When TiRh7 in Fm-3m, No. 225 (+3% biaxial strain in the (001) plane, other dimensions held) is calculated with DFT (PBEsol) (remark: without LO-TO splitting), the highest zone-center phonon frequency is 229 cm⁻¹.

We ran Stillinger-Weber (force field) on Hg3ZnSe2Te2 in R3m, No. 160 (remark: without LO-TO splitting) and found that its highest zone-center phonon frequency is 295 cm⁻¹.

We ran PET-OMAD-S (machine-learned potential) on Hf2ZrTe3H6 in Cm, No. 8 (remark: without LO-TO splitting) and found that its highest zone-center phonon frequency is 1351 cm⁻¹.

We ran r2SCAN+D3(BJ) on Ba2Zn2O2SeTe in P3m1, No. 156 (remark: without LO-TO splitting) and found that its highest zone-center phonon frequency is 589 cm⁻¹.

When Ta3AlC2 MAX phase (+1% uniaxial strain along [1-100]) is calculated with DFT (r2SCAN) (remark: without LO-TO splitting), the highest zone-center phonon frequency is 695 cm⁻¹.

When ScTiV2P2 in I4mm, No. 107 is calculated with DFT (r2SCAN) (remark: without LO-TO splitting), the highest zone-center phonon frequency is 399 cm⁻¹.

We ran DFT (PBEsol) on In4Al3N6As in R3m, No. 160 (remark: without LO-TO splitting) and found that its highest zone-center phonon frequency is 765 cm⁻¹.

We ran DFT (r2SCAN) on AlGa3P2Sb2 in C2, No. 5 (-2% biaxial strain in the (100) plane) (remark: without LO-TO splitting) and found that its highest zone-center phonon frequency is 434 cm⁻¹.

We ran r2SCAN+D3(BJ) on W2SnS3Se3 in Cm, No. 8 (+0.8% biaxial strain in the (001) plane) (remark: without LO-TO splitting) and found that its highest zone-center phonon frequency is 381 cm⁻¹.

We ran PET-OMat-S (machine-learned potential) on delta-Ni2Al3 (remark: without LO-TO splitting) and found that its highest zone-center phonon frequency is 376 cm⁻¹.

When LuNbO4 (lutetium niobate) in I41/amd, No. 141 (at 6 GPa) is calculated with DFT (PBEsol) (remark: without LO-TO splitting), the highest zone-center phonon frequency is 938 cm⁻¹.

We ran DFT (PBEsol) on TaNi2Al in Fm-3m (+0.5% biaxial strain in the (001) plane) (remark: without LO-TO splitting) and found that its highest zone-center phonon frequency is 307 cm⁻¹.

When MoPd3 in R-3m, No. 166 (+4.5% shear strain between [1-100] and [11-20]) is calculated with DFT (r2SCAN) (remark: without LO-TO splitting), the highest zone-center phonon frequency is 233 cm⁻¹.

We ran DFT (PBEsol) on Ge2BiSbSe5 in Cm, No. 8 (+1% uniaxial strain along [100], other dimensions held) (remark: without LO-TO splitting) and found that its highest zone-center phonon frequency is 186 cm⁻¹.

When K6O2Te in P-31m, No. 162 is calculated with DFT (PBEsol) (remark: without LO-TO splitting), the highest zone-center phonon frequency is 302 cm⁻¹.

We ran PET-OMAD-S (machine-learned potential) on BeZn3Se3Te in Pmm2 (remark: without LO-TO splitting) and found that its highest zone-center phonon frequency is 484 cm⁻¹.

When GaPO4 in F-43m is calculated with DFT (r2SCAN) (remark: without LO-TO splitting), the highest zone-center phonon frequency is 1190 cm⁻¹.

When Rb3TeF in Pm-3m, No. 221 (+3% biaxial strain in the (001) plane) is calculated with DFT (PBEsol) (remark: without LO-TO splitting), the highest zone-center phonon frequency is 207 cm⁻¹.

When TiNbMoPt in F-43m, No. 216 (on the lattice of TiNbMoCo) is calculated with DFT (PBEsol) (remark: without LO-TO splitting), the highest zone-center phonon frequency is 263 cm⁻¹.

We ran hybrid DFT (HSE06) on MgZn2Ga3 in Cmmm, No. 65 (remark: without LO-TO splitting) and found that its highest zone-center phonon frequency is 235 cm⁻¹.

When TaVIr2O8 in Immm, No. 71 is calculated with SevenNet-0 (machine-learned potential) (remark: without LO-TO splitting), the highest zone-center phonon frequency is 726 cm⁻¹.

We ran DFT (PBEsol) on LaMnFeSi2 in I-4m2, No. 119 (remark: without LO-TO splitting) and found that its highest zone-center phonon frequency is 405 cm⁻¹.

We ran PET-OMat-S (machine-learned potential) on Zr2NbIr2 in Immm, No. 71 (on the lattice of Zr2NbCo2) (remark: without LO-TO splitting) and found that its highest zone-center phonon frequency is 331 cm⁻¹.

When Cs2LiGaCl6 in Fm-3m (at 1 GPa) is calculated with DFT (r2SCAN) (remark: without LO-TO splitting), the highest zone-center phonon frequency is 290 cm⁻¹.

When MgHg3S4 in P3m1, No. 156 is calculated with DFT (r2SCAN) (remark: without LO-TO splitting), the highest zone-center phonon frequency is 347 cm⁻¹.

When GaB2P3 in P3m1, No. 156 (at 4 GPa) is calculated with DFT (PBEsol) (remark: without LO-TO splitting), the highest zone-center phonon frequency is 767 cm⁻¹.

When In3AlP2As2 in Amm2, No. 38 (+0.5% uniaxial strain along [001]) is calculated with DFT (PBEsol) (remark: without LO-TO splitting), the highest zone-center phonon frequency is 364 cm⁻¹.

When La2Se3 (lanthanum(III) selenide) in P-3m1, No. 164 is calculated with r2SCAN+D3(BJ) (remark: without LO-TO splitting), the highest zone-center phonon frequency is 178 cm⁻¹.

We ran DFT (r2SCAN) on SiGe9 in R3m (remark: without LO-TO splitting) and found that its highest zone-center phonon frequency is 397 cm⁻¹.

We ran hybrid DFT (HSE06) on CdSiP2 (cadmium silicon phosphide) in Pna21, No. 33 (on the lattice of ZnSiP2) (remark: without LO-TO splitting) and found that its highest zone-center phonon frequency is 579 cm⁻¹.

When V3Co4Zn in R-3m, No. 166 is calculated with MACE-MPA-0 (machine-learned potential) (remark: without LO-TO splitting), the highest zone-center phonon frequency is 241 cm⁻¹.

Experiment gives NiSi (Pnma) a highest zone-centre phonon of 398 cm⁻¹ (film, Raman scattering at room temperature). We ran DFT (r2SCAN) on B20 nickel monosilicide (-3% biaxial strain in the (001) plane, other dimensions held) (remark: without LO-TO splitting) and found that its highest zone-center phonon frequency is 440 cm⁻¹.